| compound | space group | system | experimental value | functional | remark | result |
|---|---|---|---|---|---|---|
| Cs2O13V5 | I4mm, #107 | - | a = 7.762, c = 11.74 Å (tetragonal, X-ray diffraction) | r²SCAN | - | lattice parameter along the a axis 7.802 Å; c-axis lattice parameter 11.74 Å |
| Mg2O5W | Cmcm, #63 | fluorine replacing oxygen (FO) (3-fold site), 1 in 30 | - | HSE | - | lattice parameter along the a axis 3.802 Å; lattice parameter b 10.08 Å; c-axis lattice parameter 10.02 Å; avg. dopant–NN distance (3 neighbors) 2.058 Å; relative change in volume per atom 0.186 % |
| CrIr5 | P4/mmm, #123 | ruthenium replacing iridium (RuIr) (site 2 of 3), 1 in 45 | - | r²SCAN | - | lattice parameter along the a axis 2.699 Å; c-axis lattice parameter 11.32 Å; avg. dopant–NN distance (12 neighbors) 2.709 Å; relative change in volume per atom -0.094 % |
| ordered Mg0.125Zn0.875O | I-4m2, #119 | aluminum replacing zinc (AlZn) (site 2 of 2), 1 in 14 | - | GGA-PBEsol | - | lattice parameter along the a axis 6.451 Å; c-axis lattice parameter 9.096 Å; avg. dopant–NN distance (4 neighbors) 1.805 Å; relative change in volume per atom -0.116 % |
| CrPt2Al4 | C2/m | Ge substituting for Al (11-fold site), 1 in 24 | - | GGA-PBEsol | - | lattice parameter along the a axis 7.347 Å; lattice parameter b 4.242 Å; c-axis lattice parameter 7.224 Å; avg. dopant–NN distance (11 neighbors) 2.789 Å; relative change in volume per atom 0.068 % |
| CNSiTi3 | P-3m1, #164 | germanium replacing carbon (GeC), 1 in 8 | - | r²SCAN | - | lattice parameter along the a axis 3.057 Å; c-axis lattice parameter 17.73 Å; avg. dopant–NN distance (6 neighbors) 2.318 Å; relative change in volume per atom 2.678 % |
| MnO6Sr2Zr | Fm-3m, #225 | nitrogen replacing oxygen (NO), 1 in 24 | - | r²SCAN | not the ground state | lattice parameter along the a axis 7.923 Å; avg. dopant–NN distance (2 neighbors) 1.960 Å; relative change in volume per atom 0.380 % |
| BaNb7O9 | P4/mmm, #123 | vanadium replacing niobium (site 3 of 3), 1 in 14 | - | r²SCAN | - | lattice parameter along the a axis 4.182 Å; c-axis lattice parameter 12.40 Å; avg. dopant–NN distance (4 neighbors) 2.035 Å; relative change in volume per atom -1.240 % |
| AsIn3P2 | Pm, #6 | - | - | r²SCAN | - | lattice parameter along the a axis 7.314 Å; lattice parameter b 4.225 Å; c-axis lattice parameter 10.34 Å; cell angle beta (conventional cell) 90.04 degrees |
| Hf3S7Se3Sn2 | P3m1, #156 | - | - | r2SCAN+D3(BJ) | - | lattice parameter along the a axis 3.688 Å; c-axis lattice parameter 30.09 Å |
| LaSe2 | Pma2, #28 | phosphorus replacing selenium (PSe) (site 1 of 4), 1 in 16 | - | r²SCAN | - | lattice parameter along the a axis 8.410 Å; lattice parameter b 4.240 Å; c-axis lattice parameter 8.771 Å; avg. dopant–NN distance (5 neighbors) 2.983 Å; relative change in volume per atom -0.873 % |
| CdNaS3Sb | C2/c, #15 | - | a = 8.133, b = 8.13, c = 17.26 Å (crystal structure refinement, on the paper's own axes) | r²SCAN | - | lattice parameter along the a axis 8.235 Å; lattice parameter b 8.281 Å; c-axis lattice parameter 17.08 Å |